{"formula": "tetragonal Zr4HfC4", "sg": "I4/m", "xc": "DFT (PBEsol)", "lowest Γ-point phonon frequency excluding acoustic modes (imaginary reported as negative) [cm⁻¹]": 133.1}
{"formula": "MnFe3", "sg": "Pmma", "case": "+4.5% uniaxial strain along [100]", "xc": "DFT (PBEsol)", "mean atomic volume [Å³ per atom]": 11.0}
{"formula": "orthorhombic Cr2N", "sg": "Pbcn", "xc": "DFT (LDA)", "DOS near E_F (about ±0.4 eV) [states/eV per atom]": 1.114}
{"formula": "orthorhombic IrSeBr", "sg": "Pmmn", "xc": "rVV10", "mean atomic volume [Å³ per atom]": 24.1}
{"formula": "beta-MnB", "lab value": "saturation moment per atom = 0.96 μB", "xc": "DFT (PBEsol)", "magnetization M [μ_B/atom]": 0.87}
{"formula": "orthorhombic PbSiC2", "sg": "Pmm2", "xc": "LAK", "DOS near E_F (about ±0.2 eV) [states/eV per atom]": 0.297}
{"formula": "Pd4Cu3Sn2", "sg": "C2/m", "xc": "optB88-vdW", "DOS near E_F (about ±0.2 eV) [states/eV per atom]": 0.283}
{"formula": "Ga6P2BiSb3", "sg": "P3m1", "xc": "DFT (PBEsol)", "formation energy per atom [eV per atom]": -0.10}
{"formula": "cubic Au7Ge", "sg": "Fm-3m", "xc": "hybrid DFT (HSE06)", "computed band gap [eV]": 0.00}
{"formula": "monoclinic Pt2AlSi", "sg": "P21/m", "xc": "DFT (r2SCAN)", "mean atomic volume [Å³ per atom]": 15.3}
{"formula": "rhombohedral C6H18B3Cl6N3Si3", "sg": "R3c", "xc": "TM", "remark": "doubtful: it includes the strain energy of another functional's geometry", "formation energy per atom [eV per atom]": -0.59}
{"formula": "Cu2HgSiO4", "sg": "Pmn21", "case": "-2.25% uniaxial strain along [010]", "xc": "DFT (r2SCAN)", "mean atomic volume [Å³ per atom]": 11.9}
{"formula": "Au5Ge", "sg": "R32", "xc": "WC", "remark": "doubtful: it includes the strain energy of another functional's geometry", "formation energy per atom [eV per atom]": 0.01}
{"formula": "orthorhombic Cr2HgN", "sg": "Pmmn", "xc": "hybrid DFT (HSE06)", "computed band gap [eV]": 0.00}
{"formula": "monoclinic C26H16Se2", "sg": "P2/c", "xc": "SevenNet-0+D3(BJ) (machine-learned potential)", "remark": "doubtful: it relaxed to a cell whose proportions differ from the given one's by over 8%", "lowest Γ-point phonon frequency excluding acoustic modes (imaginary reported as negative) [cm⁻¹]": 25.60}
{"formula": "Ga5AlP2Sb4", "sg": "C2", "xc": "DFT (PBEsol)", "electron band mass [m₀]": 0.05}
{"formula": "ilmenite-type CuVO3", "sg": "R-3", "case": "+4.5% strain along [0001], no Poisson relaxation", "xc": "DFT (r2SCAN)", "avg. NN distance r_NN [Å]": 1.835, "smallest first-neighbour distance of oxygen [Å]": 1.778, "longest center-to-vertex distance in the O coordination polyhedron [Å]": 2.314}
{"formula": "Fr9SbP2", "sg": "Immm", "xc": "hybrid DFT (HSE06)", "computed band gap [eV]": 0.45}
{"formula": "anticotunnite Li2O", "xc": "AM05", "computed E_g (direct) [eV]": 5.677}
{"formula": "tetragonal W2PdPtNi2", "sg": "P4mm", "xc": "DFT (r2SCAN)", "elastic tensor component C33 [GPa]": 330.8, "elastic tensor component C44 [GPa]": 126.5, "ν (Hill average)": 0.340, "v_L (polycrystal) [km s⁻¹]": 4.931, "transverse elastic wave velocity in the polycrystal [km s⁻¹]": 2.426, "θ_D^el [K]": 338.8}
{"formula": "alpha-NbO2", "lab value": "volume = 11.72 Å³/atom (diffraction)", "xc": "vdW-DF3-opt2", "mean atomic volume [Å³ per atom]": 11.8}
{"formula": "orthorhombic YPtMn", "sg": "Pmma", "xc": "WC", "remark": "not the ground state; doubtful: it includes the strain energy of another functional's geometry", "formation energy per atom [eV per atom]": -0.42}
{"formula": "Zn2SiO4 phase II", "case": "pressurized to 5 GPa", "xc": "hybrid DFT (HSE06)", "change in cell volume [%]": -3.081}
{"formula": "rhombohedral TiAlCu3", "sg": "R-3m", "case": "R-3m chemical order, 37% hetero-pairs", "xc": "PBEsol+DMFT", "computed band gap [eV]": 0.00}